Computed values

With PET-OMAD-S (machine-learned potential), we obtain for In7P3As3Sb [Imm2] a ΔH_f of -0.2 eV per atom.
With PBEsol+D3(BJ), we obtain for stannite Cu2CdGeSe4 [I-42m] a volume per atom of 22 A^3/atom.
With LDA, we obtain for Sn2GeTeSe3 [P1] (P1 order with 42% unlike pairs) (remark: doubtful: it includes the strain energy of another functional's geometry) a total energy with respect to the Cm-ordered phase of 3.311 meV atom⁻¹.
With r2SCAN, we obtain for Pd2CuSb [Immm, orthorhombic] a mass density of 10.51 g/cm³, a ⟨d_NN⟩ of 2.734 Å, a unit-cell parameter a of 4.490 Å, a b-axis lattice constant of 4.491 Å, a unit-cell edge length c of 6.240 Å and a Sb-site bond length averaged over the 12 nearest neighbours of 2.872 Å.
With GW (G0W0 from r2SCAN), we obtain for Ca3SiO [Imma, orthorhombic] ([100] axis strained uniaxially by +2%) a computed direct gap E_g,dir of 0.891 eV. Experimentally, unstrained Ca3SiO (Imma) has a band gap of 0.87 eV (powder, diffuse reflectance).
Calculations on ordered ZnSe0.375Te0.625 [P3m1, trigonal] with optB88-vdW yield a computed direct gap E_g,dir of 0.458 eV.
With PBEsol, we obtain for YSc4GaN6 [P2/m, monoclinic] ([100] axis strained uniaxially by +3%) (remark: doubtful: the gap is so narrow that the bands may be inverted) a directional harmonic mean hole mass ⟨1/m_h*⟩⁻¹ of 0.320 m_0.
With HSE06, we obtain for Sr3SnS4 [Pm-3m] a computed energy band gap of 0.8 eV.
With WC, we obtain for Ti2FeAuCo2Al2 [P-4m2, tetragonal] (remark: not the ground state) a net magnetization of 0.1 μ_B/atom.
Calculations on C12H8N2Te4 [P-1, triclinic] ((001) biaxial strain, ε_∥ = +2%, ε_⊥ = 0) with r2SCAN+D3(BJ) yield a ⟨d_NN⟩ of 1.343 Å, a shortest Te–X distance (X in the first shell) of 1.689 Å and a largest Te–ligand distance in the first coordination shell of 2.067 Å.
Calculations on BaIn2O4 [R-3m, rhombohedral] with HSE06+D3 yield a mass density of 6.027 g/cm³, a ⟨d_NN⟩ of 2.109 Å, a unit-cell parameter a of 3.838 Å, a unit-cell edge length c of 27.92 Å and an avg. 1NN shell distance (In site) of 1.961 Å.
With v2-sregTM, we obtain for ordered TaGa0.75Al0.25 [Pmm2, orthorhombic] a computed energy band gap of 0.0 eV.